According to r²SCAN, the WSb₁₄O₂₄(11̄1) surface (P1) has a surface energy per unit area of 0.13 J/m². According to r²SCAN, BaY₂O₄ (Pnma) has a static relative permittivity of 17.9. At the r²SCAN level, ordered Hf₀.₂₅Ti₀.₇₅ (P6₃/mmc) shows a modulus of rigidity of 53 GPa and a Young's modulus of 138 GPa. According to r2SCAN+rVV10, the (201) surface of Na2(O2)Br (C2/c) has a surface energy per unit area of 0.39 J/m². According to r²SCAN, ZnSc2Se4 (Fd-3m) (carriers: electrons, level: amset, length: 16, thickness: 5, oxide: 1, gates: 2, supply: 0.7, off: -8) has an electron drift mobility along the source–drain axis of 153 cm²/Vs and a 1/τ_POP of channel electrons of 44.5 per ps. At the r²SCAN level, HfGe₂ (Cmcm) shows an atomic volume of 17.8 A^3/atom. Measurements on HfGe2 (Cmcm) find a volume of 18.03 Å³/atom (diffraction). At the r²SCAN level, GeAs₂Te₄ (R3̄m) shows a calculated E_g of 0.35 eV. According to Boltzmann equation in the hybrid HSE06, GaVF₆ (R3̄) has a ratio of coherences' conductivity κ_C to total lattice thermal conductivity at 300 K (Boltzmann equation, HSE06) of 6.19 % and a HSE06-BTE average phonon linewidth normalized by frequency at 300 K of 2.30 %. At the r²SCAN level, the LiNi₄O₅(001) surface (I4/m) shows a surface energy per unit area of 1.06 J/m². At the the Wannier-Mott model (on r2SCAN's masses and permittivity) level, AlGeSe (R-3m) (remark: by the Wannier-Mott model) shows a calculated E_b of the optical-gap exciton of 0.02 eV. At the r²SCAN level, the Sr₂OsTaO₆(312̄) surface (C2/m) shows a surface energy per unit area of 1.36 J/m². According to r²SCAN, the V₂As₂₄O₄₁(011) surface (P222) has an IP of 6.09 eV.